DFT results

Mg6ZnIn2 [P-62m] / PBEsol / volume 21 A^3/atom
hexagonal Sc3FeGa3Sn2 [P-62m] / r2SCAN / volume 19 A^3/atom
tetragonal TiRu3Al2 [P4/mmm] / r2SCAN / volume 14 A^3/atom
Ti4Mn4Co4SnGe3 [P-43m] / HSE06 / volume 12 A^3/atom
cubic Mo6NiGa [Pm-3] / SevenNet-0 (machine-learned potential) / volume 15 A^3/atom
orthorhombic Ca2MgO3 [Immm] / r2SCAN / volume 12 A^3/atom
monoclinic V8Co3Pd9 [Cm] / PET-OMat-S (machine-learned potential) / volume 14 A^3/atom
C40 TaSi2 [P6422] / PBEsol / volume 14 A^3/atom; vs experimental value: volume 14.47 Å³/atom (diffraction)